Simulation summary

We ran DFT (PBE) on cesium niobium oxide (Cs₃NbO₈) (I4̄2m) and found that its atomic volume is 20.1 Å3/atom.
We ran DFT (PBE) on GaAl2BN4 (Cm) and found that its a-axis length is 20.84 Å, its lattice parameter b is 2.907 Å, its unit cell dimension c is 5.198 Å, its density ρ is 4.018 g/cm3, its mean distance to the closest neighbouring atom is 1.764 Å and its angle between the a and c axes of the conventional cell is 91.19 deg.
When ordered TlCl₀.₅I₀.₅ (Amm2) is calculated with HSE06 hybrid DFT, the calculated band gap is 2.21 eV.
When Co4GeSi3 (R3) (-2.25% biaxial strain in the (0001) plane) is calculated with DFT (PBE), the a-axis length is 6.193 Å, the unit cell dimension c is 7.967 Å, the density ρ is 7.391 g/cm3, the mean distance to the closest neighbouring atom is 2.314 Å, the smallest first-neighbour distance of silicon is 2.298 Å and the distance from Si to its farthest first-shell neighbor is 2.845 Å.
Experiment gives Al0.5Ga1.5O3 (alloy, monoclinic beta, C2/m) a band gap of 5.15 eV (film, XPS energy loss onset). When ordered Al₀.₅Ga₁.₅O₃ (R3) is calculated with HSE06@PBE, the calculated lowest direct bandgap is 4.803 eV.
We ran PET-OMat-S (machine-learned potential) on Nb2RhGa (Pmmm) and found that its enthalpy of formation is -0.36 eV/atom.
When the Mg-Al compound MgAl (R3̄m) (uniaxial [11̄00] strain of +0.5%) is calculated with DFT (PBEsol), the ⟨ε_⊥⟩ is -0.116 %.
We ran DFT (PBE) on MgHgZn2S4 (P3m1) (+1.2% biaxial strain in the (0001) plane) and found that its a-axis length is 4.030 Å, its unit cell dimension c is 13.00 Å, its density ρ is 4.394 g/cm3, its mean distance to the closest neighbouring atom is 2.413 Å, its smallest first-neighbour distance of mercury is 2.551 Å and its distance from Hg to its farthest first-shell neighbor is 2.574 Å.
We ran DFT (PBE) on Co₂Ni₂GeSi₃ (Pm) (under biaxial strain of +3% in the (001) plane, other dimensions fixed) and found that its mean distance to the closest neighbouring atom is 2.324 Å, its smallest first-neighbour distance of nickel is 2.292 Å and its distance from Ni to its farthest first-shell neighbor is 2.864 Å.
When ordered Si₁.₅Ge₀.₅C (I4̄m2) (-4.5% (001) biaxial strain) is calculated with DFT-LDA, the calculated band gap is 0.00 eV.
We ran PET-MAD-S 1.6 (machine-learned potential) on cubic Ag2O (Pn-3m) (+1.5% uniaxial strain along [110], other dimensions held) and found that its lowest optical-branch frequency at the BZ center (negative for an imaginary mode) is 41.36 cm-1.
When potassium bismuth titanium oxide (KBiTi₂O₆) (P4/mmm) (at 5 gigapascals) is calculated with DFT (PBEsol), the relative change in volume ΔV/V_0 is -2.483 %.
We ran DFT (PBE) on Fe₂AlO₄ spinel (remark: doubtful: the average over energy may be far from the value at the Fermi level itself, and can even change the other way) and found that its spin polarization near the Fermi level is -92.33 %.
When L10 AuCu (P4/mmm) is calculated with EAM (force field), the lowest optical-branch frequency at the BZ center (negative for an imaginary mode) is 138.5 cm-1.
As measured, VN (Fm-3m) has a volume of 8.77 Å³/atom (diffraction). We ran DFT-LDA on delta-vanadium mononitride and found that its atomic volume is 8.3 Å3/atom.
We ran PBE+D3 on gallium aluminum phosphide (Ga₄Al₃P₇) (R3m) (under biaxial strain of +2% in the (0001) plane, other dimensions fixed) and found that its calculated band gap is 1.39 eV.
When Sr2PtO2S2 (Imm2) (at 6 GPa) is calculated with DFT (PBE), the calculated band gap is 0.00 eV.
We ran DFT (PBEsol) on wurtzite SiGe (P63mc) (-2.25% uniaxial strain along [1-100], other dimensions held) and found that its E(ε) − E(0) is 5.966 meV per atom and its applied uniaxial stress (σ > 0 for tension) is -3.959 GPa.
We ran DFT (PBE) on Ga₅Sb₄Bi (R3m) and found that its a-axis length is 4.432 Å, its unit cell dimension c is 54.13 Å, its density ρ is 5.651 g/cm3 and its mean distance to the closest neighbouring atom is 2.700 Å.
In the lab, unstrained Sb2S3 (antimonite, Pnma) shows a band gap of 1.7 eV. We ran r2SCAN+D4 on Sb₂S₃ (antimony sulfide) (R3̄m) (+0.75% (0001) biaxial strain) and found that its calculated band gap is 0.56 eV.
We ran DFT (PBE) on CGeSi₁₄ (P4̄2m) and found that its enthalpy of formation is 0.08 eV/atom.
We ran PET-OMat-S+D3(BJ) (machine-learned potential) on AsTaBr₈ (P2/m) and found that its lowest optical-branch frequency at the BZ center (negative for an imaginary mode) is -59.98 cm-1.
When zircon-type ZrSiO₄ (+1.5% (001) biaxial strain) is calculated with DFT (PBEsol), the hole effective mass (harmonic mean over directions) is 2.198 m_0, the E(ε) − E(0) is 5.132 meV per atom and the average in-plane normal stress (+ tensile, − compressive) is 5.223 GPa.
We ran SevenNet-l3i5 (machine-learned potential) on MgZnSc4O8 (F-43m) (+2.4% uniaxial strain along [001]) and found that its atomic volume is 12.3 Å3/atom.